Computed values

Q: What does revPBE give for a Ga atom occupying a Si lattice site (site 6 of 7) in Ge5Si7 (P3m1) (1/21 substitution) (remark: doubtful: it includes the strain energy of another functional's geometry)?
A: The substitutional energy is 0.31 eV.

Q: What does DFT (LDA) give for a (0 0 1)-oriented surface of Mn (elemental manganese) (P4132) (film thickness 5.9 Å) (remark: doubtful)?
A: The computed E_gap is 0.00 eV.
In experiments on bulk Mn (P4132), the band gap is 0 eV (a metal, no gap).

Task: estimate the AM05 result for Fe4Co (I4/mmm).
Answer: total magnetic moment per atom 2.34 μB/atom

Q: What does EAM (force field) give for the (001) surface of TiCu2 (Cmcm) (4.4 Å film) (remark: doubtful)?
A: The γ_surf is 1.57 J/m^2.

Task: estimate the DFT (LDA) result for an Au atom occupying a Zn lattice site in Mg2ZnS3 (P-3m1) (1/4 substitution) (remark: doubtful).
Answer: net spin magnetic moment per cell 0.000 Bohr magnetons and largest on-site spin moment 0.000 Bohr magnetons

Q: What does hybrid DFT (HSE06) give for SiGe5N8 (Pm)?
A: The computed maximum bandgap in the neighbourhood of the Fermi energy is 3.818 eV and the computed HOMO-LUMO gap is 3.818 eV.

Task: estimate the DFT-PBEsol result for a Se atom occupying a S lattice site (next to 3 Cd and 1 Mn) in Cd2MnS3 (P3m1) (1/12 substitution) (remark: not the ground state).
Answer: net spin magnetic moment per cell 20 Bohr magnetons and largest on-site spin moment 4.623 Bohr magnetons

Q: What does DFT (LDA) give for Br substituting for S in beta-NaS (P63/mmc) (1 in 16) (remark: doubtful: it includes the strain energy of another functional's geometry)?
A: The substitutional energy is -0.57 eV.

Q: What does DFT (LDA) give for ordered Ta0.6Nb0.4N (Amm2)?
A: The DOS within ~0.4 eV of EF is 0.115 states/eV per atom.

Q: What does DFT-PBEsol give for the neutral O vacancy (next to 6 Zn) in ordered Mg0.5Zn0.5O (P-3m1) (48 atoms/cell)?
A: The computed maximum bandgap in the neighbourhood of the Fermi energy is 0.933 eV and the computed HOMO-LUMO gap is 0.933 eV.
In experiments on Mg0.5Zn0.5O (alloy), the band gap is 4.5 eV (film).

Task: estimate the DFT-PBEsol result for a (11-20)-oriented surface of AlB2P3 (P3m1) (film thickness 5.1 Å) (remark: doubtful: it includes the strain energy of another functional's geometry).
Answer: γ_surf 1.18 J/m^2

Task: estimate the HSE06@PBE result for a (110) film of Na2Se (disodium selenide) (roughly 10 Å in thickness, outermost Na sites occupied by Ag).
Answer: E_vac − E_CBM 4.83 eV

Q: What does HSE06@PBE give for a neutral H interstitial defect in α-aluminium trifluoride (32 atoms/cell)?
A: The computed maximum bandgap in the neighbourhood of the Fermi energy is 5.515 eV, the computed HOMO-LUMO gap is 5.515 eV, the net spin magnetic moment per cell is 1 Bohr magnetons and the largest on-site spin moment is 0.274 Bohr magnetons.
Experiment gives undoped AlF3 (R-3c) a band gap of 11.0 eV (approximate value).

Q: What does PBE+D3(BJ) give for a P atom occupying a Se lattice site (next to 2 Sn and 1 Zr) in ZrSnS2Se2 (Pm) (1/8 substitution) (remark: doubtful)?
A: The net spin magnetic moment per cell is 0.405 Bohr magnetons and the largest on-site spin moment is 0.104 Bohr magnetons.

Task: estimate the DFT-PBE result for GaAlAs2 (P1).
Answer: a 4.061 angstrom, lattice parameter b 7.029 angstrom and c 10.73 angstrom

Task: estimate the RPBE result for a (0 0 1)-oriented surface of rock-salt zirconium(IV) carbide (Fm-3m) (film thickness 9.4 Å).
Answer: DOS within ~0.2 eV of EF 0.153 states/eV per atom